{"compound": "α-Ti", "space_group": "P63/mmc", "method": "CHGNet 0.3.0 (machine-learned potential)", "modulus of rigidity (Hill average) [GPa]": 9.15, "VRH Young's modulus [GPa]": 26.47, "c11 [GPa]": 99.65, "c12 [GPa]": 80.28, "c13 [GPa]": 73.46, "c33 [GPa]": 87.84, "experiment": "shear modulus 43.8 GPa (293 K), Young's modulus 116 GPa (ultrasonic pulse-echo), C11 162 GPa (hcp, single crystal), C12 92 GPa (hcp), C13 69 GPa (α, hexagonal close-packed, single crystal, 298 K, adiabatic), C33 181 GPa (α (hcp), single crystal, 298 K)"}